Crystal & Symmetry & Case & Method & Remark & Result & observed \\
\hline
Cr1 Ir2 Ni9 & P4/mmm, #123 & - & DFT (r2SCAN) & - & aggregate shear-wave velocity V$_{S}$ 2.967 km s⁻¹; θ$_{D}$ from elastic constants 436.8 K & - \\
Ag5 La2 Zn3 & C2, #5 & - & DFT (PBEsol) & - & calculated band gap 0.00 eV & - \\
ordered Mg$_{3}$PdAl$_{0.5}$Ga$_{0.5}$ & Pmm2, #25 & -0.5% strain applied along the [010] axis & HSE12s & - & V/N 19.2 Å^3/atom & - \\
Ga6AlPSb6 & Imm2 & -2% biaxial strain in the (001) plane & DFT (PBEsol) & - & ΔE vs. the undeformed cell 6.413 meV/atom; average of the two in-plane principal stresses (tension taken as positive) -1.939 GPa & - \\
C$_{8}$H$_{26}$Al$_{2}$N$_{4}$ & P-1, #2 & external pressure of 1.5 GPa & r2SCAN+D4 & - & V/N 7.5 Å^3/atom & - \\
Au1 Mg1 Sb1 & F-43m, #216 & +2% biaxial strain parallel to (001) & DFT (PBEsol) & - & V/N 22.7 Å^3/atom & - \\
Co7 Ti2 & Fmmm, #69 & - & DFT (r2SCAN) & doubtful & mean density of states in a window of roughly ±0.2 eV centred on E$_{F}$ 0.888 states/eV per atom; spin polarisation of the electronic states near the Fermi level -47.08 %; arithmetic mean of the Voigt and Reuss shear moduli 77.91 GPa; Young's modulus E in the Hill approximation 204.0 GPa; highest spin magnetic moment among all atomic sites 1.816 Bohr magnetons; polycrystalline Poisson's ratio ν (Hill average) 0.309 & - \\
Ba1 F1 Li1 Se1 & P4/nmm, #129 & - & DFT (r2SCAN) & - & formation energy from the elements -2.76 eV/atom & - \\
Al3 Fe4 Ge1 & P4/mmm, #123 & - & DFT (LDA) & - & net magnetization 0.15 μ_B/atom & - \\
GaBr2I & C2/m & at 2 GPa & HLE16 & - & electron band mass 2.30 m_e & - \\
In4PAsSb2 & Pmm2 & - & hybrid DFT (HSE06) & - & calculated band gap 0.30 eV & - \\
Hg2 Mg1 Te6 Zn3 & P3m1, #156 & - & r2SCAN+D3(BJ) & doubtful: it includes the strain energy of another functional's geometry & formation energy from the elements -0.47 eV/atom & - \\
wolframite-type NiMoO$_{4}$ & - & - & DFT (r2SCAN) & - & highest spin magnetic moment among all atomic sites 1.638 Bohr magnetons; 50th-percentile optical transition energy 4.700 eV & NiMoO4 (C2/m): ordered moment = 1.62 μB (for Ni, 1.5 K, neutron powder diffraction) \\
Cl6 Li2 Re1 & P-31m, #162 & same cell size and shape as Li$_{2}$ReBr$_{6}$ & r2SCAN+rVV10 & - & bulk elastic modulus 4 GPa & - \\
Mn4 Ni5 & I4/mmm, #139 & - & MEAM (force field) & not the ground state & bulk elastic modulus 163 GPa & - \\
Co4V2Si3Ge & Amm2 & - & hybrid DFT (HSE06) & - & net magnetization 0.61 μ_B/atom & - \\
S2 Se4 Sn2 Zr1 & Cm, #8 & external pressure of 4 GPa & optPBE-vdW & - & V/N 23.7 Å^3/atom & - \\
Ir3 Pd2 & I4/mmm, #139 & - & PET-OMat-S (machine-learned potential) & - & V/N 14.8 Å^3/atom & - \\
Mo1 N1 & P6$_{3}$/mmc, #194 & +0.8% strain applied along the [1-100] axis & DFT (LDA) & - & mean density of states in a window of roughly ±0.2 eV centred on E$_{F}$ 0.398 states/eV per atom & - \\
Na2InGaSe4 & I-4 & - & DFT (r2SCAN) & - & stiffness matrix element C13 26.84 GPa; stiffness matrix element C33 24.85 GPa; stiffness matrix element C44 16.45 GPa; polycrystalline Poisson's ratio ν (Hill average) 0.361; polycrystalline longitudinal sound velocity 3.186 km s⁻¹; aggregate shear-wave velocity V$_{S}$ 1.487 km s⁻¹ & - \\
Al2 O5 Si1 & Cmcm, #63 & same cell size and shape as Al$_{2}$TiO$_{5}$ & hybrid DFT (HSE06) & - & calculated E$_{g}$^dir 6.484 eV; hole effective mass m$_{h}$* harmonically averaged over directions 1.820 m_e & unstrained Al2 O5 Si1 (Pnma): band gap = 9.1 eV (single crystal, XPS valence edge plus core-level electron energy loss onset) \\
PtPdHgIn & Pmmm & at 16 GPa & DFT (r2SCAN) & - & mean density of states in a window of roughly ±0.2 eV centred on E$_{F}$ 0.389 states/eV per atom & - \\
Ag1 Hf1 Mn1 & I4mm, #107 & - & MACE-MPA-0 (machine-learned potential) & doubtful: it relaxed to a cell whose proportions differ from the given one's by over 8% & bulk elastic modulus 99 GPa & - \\
MgGeO3 & P21/m & -1.5% uniaxial strain along [010] & rev-vdW-DF2 & - & hole effective mass m$_{h}$* harmonically averaged over directions 3.662 m_e; ΔE vs. the undeformed cell 2.574 meV/atom; uniaxial stress (+ tensile, − compressive) -4.238 GPa & - \\
Sc4P2Se3 & C2/m & - & SevenNet-0 (machine-learned potential) & without LO-TO splitting & maximum zone-center phonon frequency (no LO-TO splitting) 345 cm⁻¹ & - \\
Pd4In3Sn3 & P3m1 & - & PET-OMat-S (machine-learned potential) & - & arithmetic mean of the Voigt and Reuss shear moduli 13.68 GPa; Young's modulus E in the Hill approximation 38.75 GPa; stiffness matrix element C11 84.70 GPa; stiffness matrix element C12 77.29 GPa; stiffness matrix element C13 64.21 GPa; stiffness matrix element C33 117.0 GPa & - \\
CsKNaSb & P-3m1 & - & DFT (r2SCAN) & - & stiffness matrix element C13 7.30 GPa; stiffness matrix element C33 19.46 GPa; stiffness matrix element C44 8.26 GPa; polycrystalline Poisson's ratio ν (Hill average) 0.234; polycrystalline longitudinal sound velocity 2.824 km s⁻¹; aggregate shear-wave velocity V$_{S}$ 1.664 km s⁻¹ & - \\
chalcopyrite CuBSe$_{2}$ & I-42d, #122 & +1% biaxial strain parallel to (100) & hybrid DFT (HSE06) & - & unit-cell parameter c 9.674 Å; crystallographic density D$_{x}$ 5.629 g/cm³; mean nearest-neighbor separation 2.166 Å; d$_{min}$(B–first shell) 2.082 Å; distance from boron to the furthest atom in its first coordination sphere 2.089 Å; strain component in the direction normal to (100) -0.944 % & - \\
ordered K$_{0.5}$Na$_{0.5}$BaBr$_{3}$ & R3, #146 & - & SCAN0 & - & calculated E$_{g}$^dir 6.679 eV & - \\
Ir5 Ni1 & Amm2, #38 & external pressure of 8 GPa & DFT (PBEsol) & - & V/N 13.3 Å^3/atom & - \\
Au4 In3 Sb2 Sn3 & R3m, #160 & +0.5% biaxial strain parallel to (0001) & r2SCAN+SOC & - & mean density of states in a window of roughly ±0.4 eV centred on E$_{F}$ 0.407 states/eV per atom & - \\
layered LiCrO$_{2}$ & R-3m, #166 & +0.8% strain applied along the [0001] axis & DFT (PBEsol) & not the ground state; doubtful & hole effective mass m$_{h}$* harmonically averaged over directions 3.642 m_e & - \\